Calculations on Ga3AuNb12 (space group Pmmm) with DFT (r2SCAN) yield an Au local moment of 0.03 μ_B.
With DFT (r2SCAN), we obtain for PtNi (space group C2/m) a Ni local moment of 0.95 μ_B and a Pt local moment of 0.38 μ_B. In experiments on Ni0.5Pt0.5 (alloy, Fm-3m), the ordered moment is 0.28 μB (for Ni, magnetic diffuse neutron scattering) and the ordered moment is 0.17 μB (for Pt, magnetic diffuse neutron scattering).
Calculations on NpEuO4 (space group R-3m) with r2SCAN+U yield a Eu local moment of 6.02 μ_B and a Np local moment of 1.83 μ_B.
With r2SCAN+rVV10, we obtain for PaK2Cl6 (space group C2/m) a Pa local moment of 0.92 μ_B.
Calculations on NpGaIn2Br6 (space group R3) with r2SCAN+rVV10 yield a Np local moment of 3.75 μ_B.
With DFT (r2SCAN), we obtain for Al2MnSc6 (space group P-62m) a Mn local moment of 3.68 μ_B and an Al local moment of 0.05 μ_B.
Calculations on CuY2B4O10 (space group P2_1/c) with r2SCAN+U yield a Cu local moment of 0.71 μ_B.
Calculations on Ga4Sc4Y5 (space group I4/m) with DFT (r2SCAN) yield a Sc local moment of 0.07 μ_B.
Calculations on AlLaCa2N (space group P4/mmm) with DFT (r2SCAN) yield a La local moment of 0.03 μ_B and an Al local moment of 0.21 μ_B.
Calculations on PuLi2Na3O6 (space group C2/m) with DFT (r2SCAN) yield a Pu local moment of 1.17 μ_B.
With DFT (r2SCAN), we obtain for PdNi2Cr (space group P4/mmm) a Ni local moment of 0.39 μ_B and a Pd local moment of 0.07 μ_B.
With DFT (r2SCAN), we obtain for AgMnIn4S8 (space group R3m) an Ag local moment of -0.05 μ_B and a Mn local moment of 3.89 μ_B.
Calculations on NpO5S (space group C2/c) with DFT (r2SCAN) yield a Np local moment of 2.49 μ_B.
Calculations on PuInSrBr6 (space group P-31c) with r2SCAN+U yield a Pu local moment of 4.82 μ_B.
With r2SCAN+U+rVV10, we obtain for MnCuBr5 (space group C2/c) a Cu local moment of -0.47 μ_B and a Mn local moment of 4.08 μ_B.
Calculations on Sn2Sc6C (space group Fm-3m) with DFT (r2SCAN) yield a Sc local moment of 0.21 μ_B, a Sn local moment of -0.05 μ_B and a C local moment of -0.09 μ_B.